DFT results

crystal & space group & experiment & theory & volume per atom [Å3/atom] \\
\hline
trigonal Pb$_{2}$SnSe$_{3}$ & P$\bar{3}$m1 & - & r²SCAN & 28.8 \\
hexagonal lithium persulfide & P$\bar{6}$2m & - & PET-OMat-S (machine-learned potential) & 16.8 \\
monoclinic ordered Sn$_{0.25}$Ge$_{0.75}$ & Cc & - & GFN1-xTB (tight binding) & 23.4 \\
trigonal AlBN$_{2}$ & P3m1 & - & PBEsol & 8.2 \\
tetragonal YErNi$_{2}$Sb$_{2}$ & P$\bar{4}$m2 & - & PET-OMat-S (machine-learned potential) & 21.2 \\
trigonal ordered Cd$_{0.5}$Zn$_{0.5}$S & P3m1 & - & r²SCAN & 22.4 \\
orthorhombic In$_{3}$P$_{2}$Sb & Imm2 & - & r²SCAN & 28.6 \\
rhombohedral GeSb$_{2}$Se$_{4}$ & R3m & - & rev-vdW-DF2 & 26.0 \\
WRu3O8 & P2/m & - & PET-OMat-S (machine-learned potential) & 11.0 \\
Si5Ge3 & Cm & - & GFN1-xTB (tight binding) & 23.8 \\
hexagonal ZrWN$_{2}$ & P$\bar{6}$m2 & - & SevenNet-l3i5 (machine-learned potential) & 13.2 \\
hcp metallic lead & - & volume = 29.31 Å³/atom (diffraction) & LDA & 28.7 \\
monoclinic SnGeSi$_{5}$C$_{5}$ & Cm & - & PET-OMat-S (machine-learned potential) & 17.7 \\
NaHg2SI & P4/mmm & - & PET-OMAD-S (machine-learned potential) & 29.3 \\
tetragonal ordered Sn$_{0.75}$Ge$_{0.25}$ & P$\bar{4}$m2 & - & GFN1-xTB (tight binding) & 31.1 \\
cubic ordered InAs$_{0.25}$P$_{0.75}$ & P$\bar{4}$3m & - & LDA & 25.4 \\
trigonal ordered Si$_{0.75}$Ge$_{0.25}$O$_{2}$ & P3m1 & - & PBEsol & 18.0 \\
rhombohedral Bi2Se3 & R-3m & volume = 28.38 Å³/atom (diffraction) & PET-OMat-S+D3(BJ) (machine-learned potential) & 28.4 \\
B2 ScAl & Pm-3m & - & MACE-MPA-0 (machine-learned potential) & 19.6 \\
L10 NiPt & P4/mmm & - & PET-OMat-S (machine-learned potential) & 13.3 \\
MnP-type NiSi & Pnma & volume = 12.15 Å³/atom (diffraction) & MACE-MPA-0 (machine-learned potential) & 12.1 \\
orthorhombic PdNiGe$_{2}$ & Pmn2$_{1}$ & - & MACE-MPA-0 (machine-learned potential) & 15.2 \\
WMoS3Se & Cm & - & PBE+D3(BJ) & 18.0 \\
monoclinic Mg$_{3}$Cd$_{2}$ZnO$_{6}$ & C2/m & - & revPBE & 11.4 \\